First-principles data

Task: estimate the DFT (r2SCAN) result for monoclinic CaClO$_2$Sb (P2$_1$/m) ((001)-plane biaxial strain: +1%).
Answer: ε(0) 13.7

Task: estimate the hybrid DFT (HSE06) result for rhombohedral CdPb$_3$S$_2$Se$_2$ (R3m).
Answer: volume per atom 26.2 A^3/atom

Task: estimate the DFT-PBEsol result for tetragonal PdTaTi$_2$ (P4/mmm).
Answer: ρ × λ (directional average) 8.512 10⁻¹⁶ Ω m², basal-plane resistivity scaling figure of merit (ρ$_{0λ}$) 7.057 10⁻¹⁶ Ω m², ρλ along the c-axis 14.48 10⁻¹⁶ Ω m² and VRH Poisson's ratio 0.351

Q: What does optPBE-vdW give for orthorhombic AlZn$_3$ (Cmmm)?
A: The ΔH$_f$ is 0.02 eV per atom.

Task: estimate the MACE-MPA-0+D3(BJ) (machine-learned potential) result for trigonal AlO$_6$ScW (P$\bar{3}$1c).
Answer: lowest Γ-point phonon frequency excluding acoustic modes (imaginary reported as negative) 49.18 cm-1

Q: What does DFT-PBEsol give for hexagonal tripotassium phosphide (P6$_3$/mmc)?
A: The lowest Γ-point phonon frequency excluding acoustic modes (imaginary reported as negative) is 59.55 cm-1.

Task: estimate the DFT (r2SCAN) result for cubic Al$_3$Au$_4$GaMg$_4$ (P$\bar{4}$3m).
Answer: ΔH$_f$ -0.45 eV per atom

Task: estimate the SevenNet-l3i5 (machine-learned potential) result for orthorhombic Cl$_3$Cs$_2$F$_2$Zn (Amm2).
Answer: bulk modulus B 11 GPa

Q: What does mBEEF give for tetragonal In$_2$SSn (I$\bar{4}$2d)?
A: The ΔH$_f$ is -0.25 eV per atom.

Task: estimate the r2SCAN+SOC result for rhombohedral PdTeY$_2$ (R$\bar{3}$m).
Answer: DOS within ~0.2 eV of E$_F$ 0.621 states/eV per atom and average v$_F$ 3.273 10⁵ m/s

Task: estimate the PET-OMAD-S+D3(BJ) (machine-learned potential) result for MgBe4S2Se3 (R3m).
Answer: volume per atom 16.8 A^3/atom

Task: estimate the DSH result for rhombohedral BiKSSe (R3m).
Answer: calculated band gap E$_g$ 2.17 eV

Task: estimate the rVV10 result for Bi2Se2IBr (Pm) (+2.4% uniaxial strain along [001], other dimensions held).
Answer: lowest Γ-point phonon frequency excluding acoustic modes (imaginary reported as negative) 36.64 cm-1

Q: What does hybrid DFT (HSE06) give for monoclinic Cd$_2$P$_3$SbSi$_2$ (C2)?
A: The calculated band gap E$_g$ is 1.49 eV.

Task: estimate the BEEF-vdW result for rhombohedral BiCl$_6$InK$_2$ (R3) ([11$\bar{2}$0], [0001] shear strain component = +3.38%).
Answer: ΔE vs. the undeformed cell 0.687 meV atom⁻¹ and shear stress τ 0.176 GPa

Q: What does HSE12s give for Mn3BiI3 (Pm) (remark: not the ground state; doubtful: it relaxed to a cell whose proportions differ from the given one's by over 8%)?
A: The volume per atom is 41.1 A^3/atom.

Task: estimate the DFT (LDA) result for monoclinic Al$_2$B$_2$GaN$_5$ (Cm) ([001], [010] shear strain component = +3.6%).
Answer: calculated band gap E$_g$ 2.94 eV

Task: estimate the OFR2 result for tetragonal Al$_4$Rh$_3$Ru (P4/mmm).
Answer: ΔH$_f$ -1.00 eV per atom

Task: estimate the PET-MAD-S 1.6 (machine-learned potential) result for triclinic Li$_2$S$_2$ScSe$_2$Tl (P1) (uniaxial strain ε = -0.75% along [010]) (remark: without LO-TO splitting).
Answer: top zone-centre optical mode 366 cm-1

Q: What does DFT (r2SCAN) give for tetragonal NV$_2$Zr (P4/nmm)?
A: The lowest Γ-point phonon frequency excluding acoustic modes (imaginary reported as negative) is 89.90 cm-1.

Task: estimate the hybrid DFT (HSE06) result for orthorhombic AuC$_2$Sc (Amm2) (with the lattice vectors of ScNiC$_2$).
Answer: DOS within ~0.2 eV of E$_F$ 0.175 states/eV per atom and average v$_F$ 5.698 10⁵ m/s

Task: estimate the DFT-PBEsol result for monoclinic zinc metavanadate (C2) ((100)-plane biaxial strain: +1.5%) (remark: without LO-TO splitting).
Answer: top zone-centre optical mode 992 cm-1
Experimentally, unstrained ZnV2O6 (C2/m) has a highest zone-centre phonon of 914 cm⁻¹ (powder, Raman).

Q: What does DFT-PBEsol give for tetragonal FK$_3$O$_4$ (I4/mmm)?
A: The volume per atom is 17.0 A^3/atom.

Q: What does WC give for orthorhombic GeO$_4$Si (Cmmm) ((001)-plane biaxial strain: -3%)?
A: The calculated band gap E$_g$ is 3.61 eV.

Task: estimate the DFT (r2SCAN) result for trigonal Ga$_2$InN$_6$Sc$_3$ (P3m1) (with the lattice vectors of Sc$_3$InAl$_2$N$_6$).
Answer: calculated E$_g$^dir 1.405 eV

Task: estimate the DFT (r2SCAN) result for trigonal C$_3$MoSiTi (P3m1).
Answer: lowest Γ-point phonon frequency excluding acoustic modes (imaginary reported as negative) 73.77 cm-1

Q: What does r2SCAN+D3(BJ) give for ZrSn2S3Se3 (P3m1)?
A: The ρ is 5.026 g/cm³, the mean nearest-neighbor separation is 2.630 Å, the a-axis lattice constant is 3.730 Å, the lattice parameter c is 18.15 Å and the Sn-site bond length averaged over the 6 nearest neighbours is 2.613 Å.

Q: What does MACE-MPA-0 (machine-learned potential) give for Zr2CO (P4/mmm) (remark: doubtful: the cell and its end members may not have kept one structure)?
A: The enthalpy of mixing ΔH$_{mix}$ from the Fm$\bar{3}$m end members ZrC and ZrO is -150.1 meV atom⁻¹.

Task: estimate the GW (G₀W₀@HSE06) result for RbNaMgO2 (C2/c) (+3% biaxial strain in the (001) plane).
Answer: calculated band gap E$_g$ 5.22 eV

Q: What does DFT (r2SCAN) give for monoclinic Cs$_2$F$_6$LiNa$_3$ (C2) (remark: without LO-TO splitting)?
A: The top zone-centre optical mode is 414 cm-1.

Q: What does DFT-PBEsol give for YTlGeCl6 (P312)?
A: The Debye temperature derived from elastic moduli is 137.6 K.

Task: estimate the DFT-PBEsol result for monoclinic Au$_2$ClCs$_4$H (P2/m).
Answer: Voigt–Reuss–Hill shear modulus 5.25 GPa, Young's modulus (Voigt–Reuss–Hill average) 13.57 GPa, VRH Poisson's ratio 0.292, longitudinal sound velocity v$_l$ (polycrystalline) 1.914 km s⁻¹, speed of sound (shear waves, polycrystal) 1.036 km s⁻¹ and Debye temperature derived from elastic moduli 99.99 K